{"compound": "InScMn2O6", "space_group": "P-3m1", "method": "PBE", "magnetic moment [μB per atom]": 0.78}
{"compound": "MgNiCr4O8", "space_group": "F-43m", "system": "under biaxial strain of +1.2% in the (111) plane", "method": "PBE", "magnetic moment [μB per atom]": 0.84}
{"compound": "RbS2VO7", "space_group": "P1", "method": "PBE+U", "magnetic moment [μB per atom]": 0.18}
{"compound": "Mn3Co6Ga2Sn", "space_group": "P-3m1", "system": "uniaxially strained by -3.6% along [0001]", "method": "PBEsol", "magnetic moment [μB per atom]": 1.10}
{"compound": "Mn3Co3Pt2", "space_group": "P4mm", "system": "+2.4% axial strain along [110] at fixed cross-section", "method": "LDA", "remark": "not the ground state", "magnetic moment [μB per atom]": 2.04}
{"compound": "spinel ZnCr2S4", "space_group": "Fd-3m", "system": "under biaxial strain of -0.8% in the (001) plane", "method": "PBE", "magnetic moment [μB per atom]": 0.86, "experiment": "unstrained ZnCr2S4 (Fd-3m): saturation moment per atom 0.8571 μB (single crystal, in a saturating field, 1.5 K, pulsed-field magnetisation)"}
{"compound": "VSe2", "space_group": "P-3m1", "method": "LDA", "remark": "not the ground state; doubtful", "magnetic moment [μB per atom]": 0.09}
{"compound": "FeAl2O4", "space_group": "Fd-3m", "system": "uniaxially strained by +2% along [110]", "method": "PBE", "magnetic moment [μB per atom]": 0.00}
{"compound": "NaV2O5", "space_group": "Pmmn", "system": "Pmn2₁ symmetry before optimization", "method": "PBEsol", "magnetic moment [μB per atom]": 0.12}
{"compound": "Sr2Mn2O5", "space_group": "Pbam", "method": "PBE+U", "remark": "not the ground state", "magnetic moment [μB per atom]": 0.89}
{"compound": "Li6FeCl8", "space_group": "Fm-3m", "method": "PBE", "magnetic moment [μB per atom]": 0.27}
{"compound": "Mn2NiAuAs2", "space_group": "R3m", "system": "keeping the Mn2NiAuSb2 lattice", "method": "LAK", "magnetic moment [μB per atom]": 1.52}
{"compound": "MnFe2", "space_group": "Fmmm", "system": "under biaxial strain of -4.5% in the (001) plane", "method": "r2SCAN", "magnetic moment [μB per atom]": 1.82}
{"compound": "AuCuFe2As2", "space_group": "P-4m2", "method": "LDA", "magnetic moment [μB per atom]": 0.70}
{"compound": "TiRuCoNi", "space_group": "F-43m", "method": "PBE+rVV10L", "magnetic moment [μB per atom]": 0.67}
{"compound": "NbTi3O8", "space_group": "C2/m", "system": "under biaxial strain of +2.4% in the (001) plane", "method": "r2SCAN", "magnetic moment [μB per atom]": 0.08}
{"compound": "NbCo2Pt", "space_group": "P4/mmm", "method": "r2SCAN", "magnetic moment [μB per atom]": 0.23}
{"compound": "Fe3Si", "space_group": "Pm-3m", "method": "LDA", "magnetic moment [μB per atom]": 1.28, "experiment": "Fe3Si (Fm-3m): saturation moment per atom 1.2 μB (saturation magnetization)"}
{"compound": "ZnMnSeTe", "space_group": "Pm", "method": "HSE06", "magnetic moment [μB per atom]": 0.00}
{"compound": "Sr3HfRuO7", "space_group": "I4mm", "method": "AM05", "remark": "doubtful: the run may have ended in a false, metastable or unconverged electronic or spin state", "magnetic moment [μB per atom]": 0.00}
{"compound": "HgInNiO4", "space_group": "Imma", "method": "PBE+U", "magnetic moment [μB per atom]": 0.14}
{"compound": "FeCoNi2", "space_group": "I-4m2", "method": "PBEsol", "magnetic moment [μB per atom]": 1.39}
{"compound": "MnFeCo2Pt2Ni2", "space_group": "P4/mmm", "method": "PBEsol", "magnetic moment [μB per atom]": 1.37}
{"compound": "CaIrO3", "space_group": "Cmcm", "method": "LDA", "remark": "doubtful", "magnetic moment [μB per atom]": 0.00, "experiment": "saturation moment per atom 0.008 μB (polycrystal, 5 K, SQUID magnetometry)"}
{"compound": "B2 FeCo", "method": "SCAN", "magnetic moment [μB per atom]": 2.38, "experiment": "saturation moment per atom 2.5 μB (ordered CsCl type, 298 K, atomically ordered, approximate value)"}
{"compound": "Sc9Ni5Ge8", "space_group": "Immm", "method": "PBE", "magnetic moment [μB per atom]": 0.00}
{"compound": "NiFe7", "space_group": "Cmmm", "system": "keeping the NiCu7 lattice", "method": "PBE", "magnetic moment [μB per atom]": 2.33}
{"compound": "face-centered cubic Co", "method": "PBE", "magnetic moment [μB per atom]": 1.62, "experiment": "net moment 1.75 μB/atom (extrapolated to 0 K, by extrapolation from cubic alloys)"}
{"compound": "MnSb2Se4", "space_group": "C2/m", "system": "ferromagnetic (001) planes stacked antiferromagnetically", "method": "LDA", "magnetic moment [μB per atom]": 0.00}
{"compound": "ScCrSi3", "space_group": "Cmmm", "method": "PBE", "magnetic moment [μB per atom]": 0.21}
{"compound": "Mn4Co4CN", "space_group": "P4/mmm", "method": "BLYP", "magnetic moment [μB per atom]": 1.43}
{"compound": "V2SSe2", "space_group": "P-3m1", "system": "at 4 GPa", "method": "rSCAN", "magnetic moment [μB per atom]": 0.68}